DFT results

orthorhombic BaScAgTeSe2 (No. 36) / r2SCAN+D3(BJ)-ATM / atomic volume: 26.9 Å³ per atom
monoclinic SnMo2S5Se (No. 8), -3% biaxial strain in the (001) plane / LDA / atomic volume: 18.7 Å³ per atom
tetragonal GeSi2 (No. 141) / LDA / atomic volume: 20.7 Å³ per atom
monoclinic Al4Se3S2 (No. 12) / r2SCAN / atomic volume: 19.6 Å³ per atom
orthorhombic In2BiSbO8 (No. 71) / HSE06 / atomic volume: 12.8 Å³ per atom
orthorhombic K2PdF3Br (No. 38) / SevenNet-0 (machine-learned potential) / atomic volume: 21.4 Å³ per atom
rhombohedral Sc3Bi2 (No. 166) / r2SCAN / atomic volume: 27.2 Å³ per atom
cubic gallium nitride, +1.2% biaxial strain in the (110) plane / PBEsol+D3(BJ) / atomic volume: 11.4 Å³ per atom; vs observed: unstrained GaN (P63mc): volume 11.52 Å³/atom (diffraction)